Simulation summary

Crystal  Space group  Case  Theory  Remark  Conduction-band effective mass [mₑ]  observed
CdZnS2  P3m1  +3% biaxial strain in the (0001) plane  DFT-PBE  -  0.14  -
vacancy-ordered double perovskite K2PtBr6  Fm-3m  external pressure of 2 GPa  GLLB-SC  -  0.40  -
Ga2PAs  Pmn2_1  -1% biaxial strain parallel to (001)  mBJ  doubtful: the k-points may have missed a band edge, or a crossing of bands  0.22  -
GaPO4  I-4  uniaxially strained by +2.4% along [110]  DFT-r2SCAN  -  0.55  -
Ca2ZrSnO6  I4/m  -  mBJ  -  0.60  -
defect chalcopyrite CdGa2Se4  -  -  DFT-r2SCAN  -  0.17  electron mass = 0.14 m_e (single crystal, 13 K, analysis of measured exciton spectra)
cubic perovskite KPbCl3  -  -  DFT-PBEsol  -  0.24  -
Sc2Ge2O5  P-3m1  -  DFT-PBEsol  -  0.61  -
Ag2GeO2  C2/c  +3% [001] uniaxial strain, lateral dimensions fixed  DFT-PBEsol  -  0.84  -
Hg2Mg2S3Se  P3m1  -  DFT-PBE  -  0.09  -
MgPb2TeO6  Fm-3m  +1.5% biaxial strain parallel to (001)  DFT-PBEsol  -  0.46  -
MoS2  -  sheet  PBE+SOC  doubtful: the result may have an error that comes from the set-up or the analysis  0.46  -